First-principles data

PBEsol on HSE06 bands + spin-orbit coupling run on zinc telluride (space group F-43m) finished: electron mobility (directional average, 300 K) = 1411 cm² V⁻¹ s⁻¹, hole mobility at 300 K averaged over x, y and z = 167.1 cm² V⁻¹ s⁻¹; vs measured: electron mobility = 340 cm²/(V s) (298 K), hole mobility = 100 cm²/(V s) (zinc blende, approximate)